DFT results

Compound & Space group & System & Method & Volume [Å3/atom] & measured \\
\hline
Ir$_{4}$SeS$_{3}$F$_{4}$ & R3m & - & PET-MAD-S 1.6+D3(BJ) (machine-learned potential) & 16.5 & - \\
Sc3Si & Pm-3m & - & TPSS & 19.6 & - \\
YLaRu2Sn2 & P4mm & - & PBEsol & 23.3 & - \\
NbW & Fd-3m & - & rev-vdW-DF2 & 16.7 & - \\
TaCo & Cmcm & - & BEEF-vdW & 14.4 & - \\
Zn4InGaO7 & P63/mmc & -2.4% biaxial strain in the (11-20) plane & PBEsol & 11.5 & - \\
scheelite-type strontium molybdate(VI) & I4$_{1}$/a & - & LDA+U & 13.7 & volume 14.55 Å³/atom (diffraction) \\
Sn$_{2}$ZnTb & P4/nmm & - & SevenNet-0 (machine-learned potential) & 23.7 & - \\